| compound | space group | case | theory | remark | net magnetic moment [μB per atom] | lab value |
|---|---|---|---|---|---|---|
| EuC2 | I4/mmm | (100) surface, 3.8 Å film | r2SCAN+SOC | - | 2.33 | - |
| BiGdO3 | Cm | - | rMS-RPBEl | - | 1.40 | - |
| GaHf5Mn4 | P4/mmm | (1 1 0)-oriented surface, 8.9 Å film | HISS | - | 1.25 | - |
| manganese disilicide (MnSi2) | - | (001) thin film, about 15 Å thick, with Sn for the outermost Si | HSE06 hybrid DFT | - | 0.54 | - |
| CrGaSe3 | Cmc21 | - | vdW-DF2 | - | 0.60 | - |
| Ni5O8 | C2/m | (100) surface, 9.0 Å film | r2SCAN meta-GGA | not the ground state | 0.31 | - |
| Fe3Si | P63/mmc | (0001) surface, 4.1 Å film | HSE06 hybrid DFT | - | 2.13 | - |
| CrN5Ti4 | I4/mmm | (1 1 0)-oriented surface, 8.4 Å film | HSE06 hybrid DFT | not the ground state | 0.26 | - |
| CoFeSi2Sr | I-4m2 | (1 0 0)-oriented surface, 9.9 Å film | DFT (PBEsol) | - | 0.16 | - |
| Ni5Si | Pmmn | (001) surface, 9.8 Å film | DFT (PBEsol) | - | 0.15 | - |
| CoNiP2Sr | I-4m2 | (1 0 0)-oriented surface, 7.6 Å film | HSEsol | - | 0.14 | - |
| As2CaCo2 | P4/nmm | (1 0 0)-oriented surface, 4.0 Å film | DFT (PBEsol) | - | 0.21 | - |
| CrS6V2 | C2/m | nanosheet, 2 layers | rVV10 | - | 0.22 | - |
| CoFeMnNi | I-4m2 | - | TASK | - | 2.18 | CoFeMnNi (fcc, Fm-3m): saturation moment per atom = 0.19 μB (as-cast, not at 0 K) |
| Ca2FeO6Sr | I4/m | - | r2SCAN meta-GGA | doubtful | 0.40 | - |
| Ga2Mn2Sn | - | (0001) thin film, about 15 Å thick (on the ordered crystal's own axes), with Al for the outermost Ga | vdW-DF2 | - | 0.87 | - |
| Co3Fe5NiPd | P4mm | (1 1 0)-oriented surface, 7.6 Å film | vdW-DF | - | 1.99 | - |
| iron(II,III) sulfide (Fe3S4) | C2/m | - | DFT (PBEsol) | doubtful: it relaxed to a cell whose proportions differ from the given one's by over 8% | 0.11 | Fe3S4 (Fd-3m): saturation moment per atom = 0.5343 μB (powder, 5 K, magnetometry) |
| AlCr | Pnma | - | DFT-LDA | - | 0.00 | - |
| Au2Ni | C2/m | (0 0 1)-oriented surface, 6.7 Å film | r2SCAN meta-GGA | - | 0.20 | - |
| Mn2O8SnSr2 | C2/m | (1 1 0)-oriented surface, 5.2 Å film | r2SCAN+rVV10 | - | 0.46 | - |
| Co3PtPd2 | C2/m | - | HSE12s | - | 1.28 | - |
| Co3Rh | Pm-3m | (3 1 1)-oriented surface, 5.4 Å film | HSE06 hybrid DFT | - | 1.82 | - |
| Al3CoCu2 | P3m1 | (11-20)-oriented surface, 6.8 Å film | vdW-DF-cx | - | 0.14 | - |
| MnRhZr2 | - | (110) thin film, about 11 Å thick | HSE12 | - | 0.48 | - |
| chromium diarsenide (CrAs2) | C2/m | (1 0 0)-oriented surface, 15.3 Å film | r2SCAN meta-GGA | - | 0.30 | - |
| CoPd2 | C2/m | - | HSE06 hybrid DFT | - | 0.94 | - |
| MnPd2O6 | P-31m | - | HSE06 hybrid DFT | - | 0.33 | - |
| CrNaSe2 | R3m | (11-20)-oriented surface, 3.7 Å film | DFT (PBEsol) | - | 0.75 | - |
| FePd2Zn | P4/mmm | - | r2SCAN meta-GGA | - | 0.88 | - |
| MoV4 | - | (0001) thin film, about 9 Å thick ({111} on the underlying cubic axes), with Ti for the outermost V | r2SCAN+SOC | - | 0.39 | - |
| Ti6Al2C | Fm-3m | (111) surface, 4.7 Å film | PBEsol+SOC | - | 0.64 | - |